- Al4GaP5 in I-4m2, (100) facet, 3.9 Å film: revPBE+D3(BJ) (remark: doubtful: it includes the strain energy of another functional's geometry) surface formation energy 1.0 J m-2
- Pb3Ba in R-3m: PBE mean density of states in a window of roughly ±0.4 eV centred on E_F 0.471 states/eV per atom
- ZnMg5O6 in Cmmm, point defect Va_Mg⁰ (site 3 of 3), 24-atom cell: PBEsol (remark: doubtful: the moment doesn't fit the electron count, so bands are partly filled on this k-mesh) total spin magnetic moment of the cell 1.107 μB, maximum site-projected spin moment 0.133 μB
- rocksalt LiCl: LDA mean atomic volume 15 Å^3/atom; vs observed: volume 17.00 Å³/atom (diffraction)
- PbSn2Si in P2_1/m: r2SCAN+SOC mean density of states in a window of roughly ±0.4 eV centred on E_F 0.105 states/eV per atom
- Li3Na5O4 in P-43m: LDA (VWN) electron band mass 0.40 mₑ
- InTlCs2F6 in Fm-3m: PBE (remark: doubtful: it includes the strain energy of another functional's geometry) CsTlF3–CsInF3 mixing energy (Fm-3m endmembers as reference) -156.8 meV/atom
- InB2N3, sheet: LDA E_vac − E_VBM 5.6 eV
- GeSi2N4 in Pm, point defect Va_N⁰ (site 2 of 8), 28-atom cell: HSE06 calculated largest E_g near the Fermi energy 1.658 eV, calculated occupied-unoccupied gap 1.129 eV, total spin magnetic moment of the cell 1 μB, maximum site-projected spin moment 0.203 μB
- Cd3F2Br2Cl2 in Fmmm: PBE avg. distance from Cl to its 3 NNs 2.668 angstrom
- Ga2InPAs2 in P3m1, point defect Se_As (next to 1 Ga and 3 In), 25% Se: PBE+D3(BJ) (remark: doubtful) total spin magnetic moment of the cell 0.210 μB, maximum site-projected spin moment 0.023 μB
- Sn2Cu12SiGe in Fmm2: PBE enthalpy of formation 0.0 eV per atom
- AlB3P4 in P-43m: PET-OMat-S (machine-learned potential) mean atomic volume 14 Å^3/atom
- AgHf2Sb3 in P-4m2, neutral Ag-on-Hf antisite, 24-atom cell: PBEsol mean outward NN displacement Δr around the defect 0.017 angstrom, greatest distance moved by any host atom 0.181 angstrom
- Al3P2As in P3m1, (11-20) facet, 3.9 Å film: LDA E_vac − E_VBM 6.1 eV
- ScCl3 in R-3, Se substituting for Cl, under +1.5% of biaxial strain in the (0001) plane, 1 in 24: PBE+D3(BJ) calculated largest E_g near the Fermi energy 1.944 eV, calculated occupied-unoccupied gap 0.813 eV
- NbTaPdS6 in Cm, sheet, 2 layers: PBE+D3(BJ) cleavage energy E_cl 0.5 J m-2
- CdMgSSe in P3m1: PBEsol lattice parameter along the a axis 4.173 angstrom, lattice constant c 6.737 angstrom, density ρ 4.050 g/cm^3, average nearest-neighbor distance 2.497 angstrom, smallest interatomic separation 2.446 angstrom
- CdCa3N2I2 in Cmm2: PET-OMat-S (machine-learned potential) incompressibility 31 GPa
- Ge3Sn3N8 in Pm, point defect Al_Ge (site 1 of 3), 1 in 6: PBE (remark: doubtful) total spin magnetic moment of the cell 0.356 μB, maximum site-projected spin moment 0.088 μB
- PdPtGe2 in Pmn2_1: PBE enthalpy of formation -0.4 eV per atom
- BaPbSr2Sn4O12 in P4/mmm: MACE-MPA-0 (machine-learned potential) mean atomic volume 14 Å^3/atom
- Ru2SrAs2 in I4/mmm, (100) facet, 8.3 Å film: PET-OMat-S (machine-learned potential) surface formation energy 1.2 J m-2
- CdMgF4 in P4/mmm: r2SCAN electron band mass 0.47 mₑ